* simple cubic germanium: optB88-vdW (remark: doubtful: the k-mesh, or the interpolation on it, may be too coarse) shear modulus (VRH average) 22.74 GPa, aggregate Young's modulus Y (VRH) 60.47 GPa, second-order elastic constant C11 134.5 GPa, second-order elastic constant C12 21.37 GPa [experiment: Ge (Fd-3m): shear modulus 55 GPa (polycrystal, 298 K), Young's modulus 131.6 GPa (isotropic aggregate from single-crystal data)]
* InGaAlN₃ (Cm, no. 8), -2.4% biaxial strain in the (010) plane: PBE computed Eg^dir 1.462 eV
* Ge₂SiC (Pmm2, no. 25), at 12 GPa: PBEsol lattice parameter a 3.220 angstrom, lattice parameter b 3.681 angstrom, cell length c 10.23 angstrom, ρ 5.077 g/cm3, mean NN distance 2.099 angstrom, distance from carbon to the closest atom in its first coordination shell 1.866 angstrom
* ordered GaTe₀.₇₅S₀.₂₅ (P3m1, no. 156): PBE+D3(BJ) E_f -0.4 eV/atom
* MnAs (Pnma): LAK density of states within about 0.4 eV of the Fermi energy 0.550 states/eV per atom, spin polarization around the Fermi energy -19.00 %, largest on-site spin moment 2.690 μ_B [experiment: MnAs (NiAs type, P63/mmc): ordered moment 3.4 μB (for Mn)]
* SrCeO3 (P3m1), -3% biaxial strain in the (0001) plane: MACE-MPA-0 (machine-learned potential) total energy per atom referenced to zero strain 17.83 meV atom⁻¹, mean in-plane stress σ∥ (positive = tensile) -6.312 GPa
* GaB₇N₈ (Imm2, no. 44), at 0.5 GPa: LDA computed Eg^dir 1.813 eV
* SnPtS₂Se₂, 2D form: PBEsol electron affinity χ 4.7 eV
* niobium disulfide (P3̄m1, no. 164): GFN1-xTB (tight binding) (remark: without LO-TO splitting) highest Γ-point phonon frequency 352 1/cm [experiment: NbS2 (3-layer polytype, R3m): highest zone-centre phonon 450 cm⁻¹ (Raman spectroscopy)]
* CuP₂SbSe₆ (P3̄1c, no. 163), -0.8% biaxial strain in the (11-20) plane: PBE+D3(BJ) total energy per atom referenced to zero strain 0.498 meV atom⁻¹, mean in-plane stress σ∥ (positive = tensile) -0.420 GPa
* HfZr₂VSe₈ (R3m, no. 160), at 4 GPa: PBEsol (remark: doubtful: the average over energy may be far from the value at the Fermi level itself, and can even change the other way) density of states within about 0.4 eV of the Fermi energy 0.435 states/eV per atom
* BiSb₃Se₆, 2D form: PBE+D3 (remark: doubtful) IP 5.2 eV